First-principles data

formula & space group & case & functional & remark & result & observed \\
\hline
3R-MoS2 & R3m & sheet, 2 layers & non-SCC DFTB+LJ (tight binding) & - & CBM effective mass 0.60 mₑ & - \\
CsKH2F4 & I422 & - & GGA-PBEsol & - & mean high-frequency relative permittivity 2.039; static refractive index n(0) averaged over directions 1.428; refractive index difference ne − no -0.012 & - \\
MnCoFeNi5 & P4/mmm & - & MEAM (force field) & - & average volume per atom 11.3 Å^3/atom & - \\
RuAl₂ & P4/mmm & - & GGA-PBEsol & - & DOS within ~0.4 eV of EF 0.371 states/eV per atom & - \\
Co₃Cu₂ & Immm & - & MACE-MPA-0 (machine-learned potential) & - & lowest zone-center optical phonon frequency (negative if imaginary) 111.1 cm^-1 & - \\
YTh3 & Pm-3m & neutral Th-on-Y antisite, 32-atom cell, Th-rich & MACE-MPA-0 (machine-learned potential) & - & formation energy -0.02 eV & - \\
TaW & Cmmm & Fe substituting for W, 25% Fe & GGA-PBE & - & DOS within ~0.4 eV of EF 0.694 states/eV per atom; spin polarization near the Fermi level 15.22 %; total magnetization of the cell 0.734 μB; largest on-site spin moment 1.231 μB & - \\
Na2GeO3 & Cmc21 & - & GGA-PBEsol & doubtful: it includes the strain energy of another functional's geometry & ΔHf -1.81 eV atom⁻¹ & - \\
Mo6AlSi & Pm-3 & Ge substituting for Si, 1 in 4 & GGA-PBE & - & length of lattice vector a 4.944 Å; average of the 12 shortest interatomic distances from the doping site 2.779 Å; atomic volume change ΔΩ/Ω0 0.408 % & - \\
Hf₃Ti & Imm2 & - & GGA-PBE & - & DOS within ~0.4 eV of EF 1.013 states/eV per atom & - \\
Rb₂KNaS₆ & Cm & - & optB88-vdW & - & average volume per atom 27.2 Å^3/atom & - \\
HfZrS₄ & P3̄m1 & point defect Nb_Zr, substituted fraction x = 1/9 & r2SCAN+rVV10 & doubtful & total magnetization of the cell 1 μB & - \\
PdAu2Ag & P2/m & - & GGA-PBEsol & - & K0 168 GPa & - \\
Si & Ia-3 & Ga substituting for Si, 1 in 32 & DFT-LDA & doubtful: it includes the strain energy of another functional's geometry & ΔE_sub 0.28 eV & - \\
SnS₂ (stannic sulfide) & Fd3̄m & (001) facet, slab thickness = 10.5 Å & DFT-LDA & - & conduction band minimum below the vacuum level 5.43 eV & SnS2 (2H polytype, hexagonal layered, P-3m1): electron affinity = 4.16 eV (single crystal, (001) face, 300 K, IPES and XPS secondary electron cut-off) \\
SnSeTe & P3m1 & (112̄0) facet, slab thickness = 4.1 Å & GGA-PBEsol & - & DOS within ~0.2 eV of EF 0.652 states/eV per atom & - \\